Computed values

## CuFeS2 (space group I-42d)
vdW-DF-cx results
remark: without LO-TO splitting
highest zone-center phonon frequency: 379 cm⁻¹

## delafossite CuFeO2 (space group R-3m, No. 166)
r2SCAN+rVV10 results
remark: without LO-TO splitting
highest zone-center phonon frequency: 682 cm⁻¹
experiment: highest zone-centre phonon 692.3 cm⁻¹ (rhombohedral delafossite, single crystal, Raman spectroscopy)